First-principles data

ScIn3Bi2O4 (Amm2)
functional: HSE06
remark: doubtful: the cell and its end members may not have kept one structure
ΔE_mix vs. I4/mmm Sc2BiO2 and I4/mmm In2BiO2: 4.070 meV atom⁻¹

Cl2Cs2F2KRb (P2/m, #10)
functional: PET-MAD-S 1.6+D3(BJ) (machine-learned potential)
highest Γ-point phonon frequency of the simulation cell: 218.5 cm⁻¹

KBa2BiO5 (Immm), -3% biaxial strain in the (010) plane, other dimensions held
functional: HSE06
calculated electronic band gap: 3.35 eV

Mg3O4V (P2/c, #13), biaxially strained by -2.4% in the (100) plane
functional: PBEsol
maximum local spin moment: 1.902 Bohr magnetons
mean in-plane normal stress in the tension-positive convention: -9.030 GPa

CHfNV (I-4m2, #119)
functional: r²SCAN
cell volume per atom: 10.6 Å3/atom

Mg4HgSe2Te3 (Imm2)
functional: HSE06
formation energy per atom: -1.02 eV atom⁻¹

Cd2SSe2TeZn2 (Amm2, #38)
functional: PET-OMat-S+D3(BJ) (machine-learned potential)
formation energy per atom: -0.54 eV atom⁻¹

diplatinum silicide (I4/mmm, #139), -2% [001] uniaxial strain
functional: AM05
cell volume per atom: 15.1 Å3/atom
measured: unstrained Pt2Si (I4/mmm): volume 15.49 Å³/atom (diffraction)

AlGaIn2Sb4 (Pm, #6)
functional: HISS+SOC
calculated electronic band gap: 0.48 eV

Ca2Cu2AsSb (P-6m2)
functional: MACE-MPA-0 (machine-learned potential)
compression modulus: 56 GPa

TaMo2Mn (Immm)
functional: MACE-MPA-0 (machine-learned potential)
lowest optical-branch frequency at the BZ center (negative for an imaginary mode): 130.8 cm⁻¹

AgAuZn8 (P2/m, #10)
functional: HSE06
calculated electronic band gap: 0.00 eV

AlHf4Ni (I422, #97)
functional: r²SCAN+rVV10
formation energy per atom: -0.26 eV atom⁻¹

PtV (P4/mmm, #123), biaxially strained by +1.5% in the (100) plane
functional: r²SCAN
density of states N(E) averaged over approximately EF ± 0.2 eV: 0.651 states/eV per atom
Fermi velocity averaged over the Fermi surface: 4.768 10⁵ m/s
strain-induced change in total energy: 11.71 meV atom⁻¹
mean in-plane normal stress in the tension-positive convention: 8.686 GPa

ordered Si0.5Ge0.1Sn0.4 (I-4m2, #119), under 2 GPa
functional: LDA
calculated electronic band gap: 0.29 eV

Sn2Sr (Pnma, #62)
functional: PBEsol
formation energy per atom: -0.54 eV atom⁻¹

Li5PS (P4/mmm)
functional: DD-RSH-CAM
calculated direct band gap: 3.242 eV

B6N5Sb (Pmm2, #25)
functional: PBEsol
lowest optical-branch frequency at the BZ center (negative for an imaginary mode): -537.9 cm⁻¹

CaCdO2 (R-3m, #166)
functional: PBEsol
conduction-band effective mass: 0.28 m_0

CaNiSn (P4/nmm, #129), in the CaNiGe lattice
functional: LDA
density of states N(E) averaged over approximately EF ± 0.2 eV: 0.669 states/eV per atom

Au2Sn (Cmc2_1, #36)
functional: r²SCAN+SOC
cell volume per atom: 20.7 Å3/atom

AgCl2Li (P-4m2, #115)
functional: PET-MAD-S 1.6 (machine-learned potential)
modulus of rigidity (Hill average): 3.46 GPa
Young's modulus (Voigt–Reuss–Hill average): 10.00 GPa
C11: 37.11 GPa
C12: 22.85 GPa
C13: 30.17 GPa
C33: 38.23 GPa

iodine(III) fluoride (Cmc2_1, #36), under 2 GPa
functional: HSE06+D3(BJ)
calculated direct band gap: 2.943 eV

Al3Pt (R-3m, #166)
functional: r²SCAN
remark: without LO-TO splitting
maximum zone-center phonon frequency (no LO-TO splitting): 373 cm⁻¹